Calculated properties

trigonal K3H2F (P-3m1) by DFT (r2SCAN) -> atomic volume 21.0 Å³/atom
Ag2MnF6 (C2/m) by hybrid DFT (HSE06) -> calculated largest Eg near the Fermi energy 2.714 eV, calculated energy of the lowest unoccupied state relative to the highest occupied state 2.714 eV, largest on-site spin moment 2.745 Bohr magnetons
tetragonal Rb2PdH4 (P42/mnm) by PET-OMAD-S (machine-learned potential) -> atomic volume 20.4 Å³/atom [experiment: volume 20.60 Å³/atom (diffraction)]
tetragonal Nb6NiCu (I4/mmm), (100) slab, d_slab = 11.6 Å by hybrid DFT (HSE06) -> workfunction 4.32 eV
trigonal Li2UN2 (P-3m1) by HSE12s (remark: doubtful) -> calculated band gap 1.87 eV
Li2MgIn (Fm-3m), (110) surface, 14.1 Å film by DFT (PBEsol) -> surface energy σ 0.75 J/m2
Mo3Ge4Si2 (C2/m), Ga substituting for Ge (next to 3 Ge, 5 Mo and 2 Si), 1 in 12 by hybrid DFT (HSE06) -> substitution energy -0.02 eV
rhombohedral In8P3As5 (R3m), neutral O at an interstitial site (O_i), cell size N_atoms = 48 by HSE12s -> calculated largest Eg near the Fermi energy 0.751 eV, calculated energy of the lowest unoccupied state relative to the highest occupied state 0.751 eV